Simulation summary

formula, space group, system, lab value, functional, mean atomic volume [Å³/atom]
tetragonal Ir₃Zn, "I4/mmm, #139", -, -, PBEsol, 14
eta-AuSn₄, "Ccce, #68", +1.6% [100] uniaxial strain, unstrained AuSn4 (Aea2): volume 24.84 Å³/atom (diffraction), PBEsol, 25
trigonal In₃PSb₂, "P3m1, #156", -, -, HSE06, 32
monoclinic Cd₂SiO₄ (cadmium orthosilicate), "C2/m, #12", -, -, r²SCAN+rVV10, 11
cubic BN (boron nitride), "F4̄3m, #216", -0.5% [111] uniaxial strain, unstrained BN (F-43m): volume 5.91 Å³/atom (diffraction), PBEsol, 6
cubic ScRhNiGa, "F4̄3m, #216", -, -, HISS, 14
cubic Cs₂AuBr, "Fm3̄m, #225", -, -, PET-MAD-S 1.6 (machine-learned potential), 40
MnGeF6, P-1, -, -, HISS, 14
Ba2SrO3, P-3m1, -, -, mBEEF, 20
Sc3TiSn2N2, P3m1, -, -, MACE-MPA-0 (machine-learned potential), 16
rhombohedral BeZn₄S₄Te, "R3m, #160", -, -, r2SCAN, 20
D022 TaPd₃, "I4/mmm, #139", +1.5% biaxial strain parallel to (001), unstrained TaPd3 (I4/mmm): volume 15.01 Å³/atom (diffraction), TM, 15